Calculated properties

Q: What does DFT (PBEsol) give for Cu substituting for Ni in NiHf₄Si (P4/mcc, no. 124) (1 in 4)?
A: The electronic DOS in a window of about ±0.4 eV centered on the Fermi energy is 0.950 states/eV per atom.

Task: estimate the DFT-LDA result for Se substituting for S in rock-salt YS (Fm-3m) (25% Se).
Answer: electronic DOS in a window of about ±0.4 eV centered on the Fermi energy 0.455 states/eV per atom

Q: What does r2SCAN meta-GGA give for Fe3Se4 (R-3)?
A: The electronic DOS in a window of about ±0.4 eV centered on the Fermi energy is 0.594 states/eV per atom, the DOS spin polarization near E_F is -13.84 % and the largest local spin magnetic moment μ_spin is 1.974 μ_B.
As measured, Fe3Se4 (monoclinic Cr3S4 type, C2/m) has an ordered moment of 2.27 μB (powder, for Fe, 4.2 K, neutron diffraction).

Task: estimate the DFT (PBEsol) result for B₃AlSb₃As (Pmm2, no. 25).
Answer: electronic DOS in a window of about ±0.4 eV centered on the Fermi energy 0.094 states/eV per atom

Task: estimate the DFT (PBEsol) result for a neutral He interstitial defect in Y₅LaAs₆ (C2/m, no. 12) (36-atom cell).
Answer: electronic DOS in a window of about ±0.4 eV centered on the Fermi energy 0.119 states/eV per atom

Task: estimate the r2SCAN+D3(BJ) result for W substituting for Zr in GaRhRuZr (F-43m, no. 216) (1 in 8).
Answer: electronic DOS in a window of about ±0.4 eV centered on the Fermi energy 0.398 states/eV per atom

Q: What does r2SCAN meta-GGA give for Al₃GaCo₄ (Pmmm, no. 47)?
A: The electronic DOS in a window of about ±0.4 eV centered on the Fermi energy is 0.478 states/eV per atom.

Task: estimate the DFT (PBEsol) result for a neutral In vacancy (next to 6 Pt) in La2Pt3NiIn2 (P3m1) (32-atom cell).
Answer: electronic DOS in a window of about ±0.4 eV centered on the Fermi energy 0.513 states/eV per atom

Task: estimate the HSE06 hybrid DFT result for Sc substituting for Ti (site 2 of 2) in Ti₄LaCa₃O₁₂ (Pm, no. 6) (1 in 8).
Answer: electronic DOS in a window of about ±0.4 eV centered on the Fermi energy 0.111 states/eV per atom

Task: estimate the r2SCAN meta-GGA result for a neutral missing Se atom in Sc₂GeSe (R-3m, no. 166) (28-atom cell).
Answer: electronic DOS in a window of about ±0.4 eV centered on the Fermi energy 0.298 states/eV per atom

Q: What does HSE06 hybrid DFT give for SrPt3 (C2/m)?
A: The electronic DOS in a window of about ±0.4 eV centered on the Fermi energy is 0.447 states/eV per atom.

Task: estimate the r2SCAN+SOC result for a neutral Ta vacancy (site 2 of 3) in Hf2Ta3VC6 (P3m1) (48-atom cell).
Answer: electronic DOS in a window of about ±0.4 eV centered on the Fermi energy 0.261 states/eV per atom

Task: estimate the r2SCAN meta-GGA result for a neutral missing Ni atom in NiYSi (I4₁md, no. 109) (30-atom cell).
Answer: electronic DOS in a window of about ±0.4 eV centered on the Fermi energy 0.660 states/eV per atom

Q: What does DFT (PBEsol) give for In substituting for Sn (6-fold site) in Sn₄Rh₆La (P-6m2, no. 187) (12.5% In)?
A: The electronic DOS in a window of about ±0.4 eV centered on the Fermi energy is 0.518 states/eV per atom.

Task: estimate the r2SCAN meta-GGA result for Cu4Al (P213).
Answer: electronic DOS in a window of about ±0.4 eV centered on the Fermi energy 0.291 states/eV per atom

Q: What does rMS-RPBEl give for Mn substituting for Cr in CrW₄Ta₃ (P4/mmm, no. 123) (1 in 4)?
A: The electronic DOS in a window of about ±0.4 eV centered on the Fermi energy is 0.533 states/eV per atom.